First-principles data

With DFT (PBEsol), we obtain for BaGeAs2O8 [#12] ((001) biaxial strain, ε_∥ = -3%, ε_⊥ = 0) (remark: without LO-TO splitting) a highest zone-center phonon of 918 cm-1. Calculations on Hg3Te2Cl2 [#199] with r²SCAN+D3(BJ) (remark: without LO-TO splitting) yield a highest zone-center phonon of 185 cm-1. Calculations on ordered In0.25Ga0.75P0.75Sb0.25 [#6] (under +2.25% shear between [010] and [100]) with HSE06 hybrid DFT (remark: without LO-TO splitting) yield a highest zone-center phonon of 350 cm-1. With HSE06+D3(BJ), we obtain for CuC2N2Te2 [#2] (remark: without LO-TO splitting) a highest zone-center phonon of 2249 cm-1. With r2SCAN meta-GGA, we obtain for K3MgZnBiO6 [C2] (remark: without LO-TO splitting) a highest zone-center phonon of 546 cm-1. With MACE-MPA-0+D3(BJ) (machine-learned potential), we obtain for BeCd2O3 [#44] (-2.4% equibiaxial strain in (001)) (remark: without LO-TO splitting) a highest zone-center phonon of 740 cm-1. With r2SCAN meta-GGA, we obtain for Ge2SiN4 [Imma] (-0.75% biaxial strain in the (001) plane) (remark: without LO-TO splitting) a highest zone-center phonon of 914 cm-1. With DFT (PBEsol), we obtain for Li2CaThTe4 [P2/m] (remark: without LO-TO splitting) a highest zone-center phonon of 238 cm-1. With PET-MAD-S 1.6 (machine-learned potential), we obtain for HfRu2As2 [#139] (remark: without LO-TO splitting) a highest zone-center phonon of 351 cm-1. Calculations on SrNi4O8 [R-3m] with MACE-MPA-0 (machine-learned potential) (remark: without LO-TO splitting) yield a highest zone-center phonon of 578 cm-1. Calculations on In2MnCdF6 [#225] with r2SCAN meta-GGA (remark: not the ground state; without LO-TO splitting) yield a highest zone-center phonon of 472 cm-1. With HISS, we obtain for CoZnSn2O6 [#146] (remark: without LO-TO splitting) a highest zone-center phonon of 680 cm-1. Calculations on Ba2Cd2In [Immm] with PET-MAD-S 1.6 (machine-learned potential) (remark: without LO-TO splitting) yield a highest zone-center phonon of 118 cm-1. Calculations on rock-salt GaTe [Fm-3m] with HSE06 hybrid DFT (remark: without LO-TO splitting) yield a highest zone-center phonon of 76 cm-1. Experiment gives GaTe (C2/m) a highest zone-centre phonon of 284 cm⁻¹ (Raman scattering). With r²SCAN+rVV10, we obtain for HfMoSe2Te2 [P-6m2] (on the lattice of TiMoSe2Te2) (remark: without LO-TO splitting) a highest zone-center phonon of 329 cm-1. Calculations on CoI3 [#148] with rVV10 (remark: without LO-TO splitting) yield a highest zone-center phonon of 225 cm-1.